Calculated properties

InGeSe [R-3m]
functional: r²SCAN+rVV10
cell volume per atom: 27.3 Å³/atom

A15 V3Si [Pm-3n]
functional: r²SCAN+rVV10
cell volume per atom: 12.7 Å³/atom
observed: volume 13.30 Å³/atom (diffraction)

YTiSbO6 [P312]
functional: r²SCAN+rVV10
cell volume per atom: 12.4 Å³/atom

cubic Nb6GeSb [Pm-3]
functional: r2SCAN meta-GGA
cell volume per atom: 17.8 Å³/atom

monoclinic Ta3PrO9 [P21/m]
functional: r2SCAN meta-GGA
cell volume per atom: 12.1 Å³/atom
observed: volume 12.88 Å³/atom (diffraction)

Mg3Au4Zn [Im-3m]
functional: r2SCAN meta-GGA
cell volume per atom: 17.0 Å³/atom

Sr24W7AsO48 [P-1]
functional: r²SCANh
cell volume per atom: 14.1 Å³/atom

monoclinic Mo8Cu15NaO32 [C2]
functional: r²SCANh
cell volume per atom: 13.6 Å³/atom

Cd7Be8SnO16 [I-4], no spin
functional: r²SCANh
cell volume per atom: 10.4 Å³/atom

orthorhombic Hf4SiC2 [Cmcm]
functional: DFT (PBEsol)
cell volume per atom: 15.1 Å³/atom

tetragonal BeMgSi2P4 [I-4]
functional: HSE06 hybrid DFT
cell volume per atom: 18.7 Å³/atom

Mn3Nb6O11 [P-3m1]
functional: r2SCAN meta-GGA
cell volume per atom: 12.2 Å³/atom

orthorhombic Co2TaB3 [Pnma]
functional: r2SCAN meta-GGA
cell volume per atom: 8.8 Å³/atom

monoclinic BeZrAsP [Cc]
functional: r2SCAN meta-GGA
cell volume per atom: 17.8 Å³/atom

tetragonal V3Mg4NaO12 [I-42d]
functional: r²SCAN+U
cell volume per atom: 11.3 Å³/atom
observed: volume 11.45 Å³/atom (diffraction)

trigonal Ta2HfC3 [P-3m1]
functional: r2SCAN meta-GGA
cell volume per atom: 11.5 Å³/atom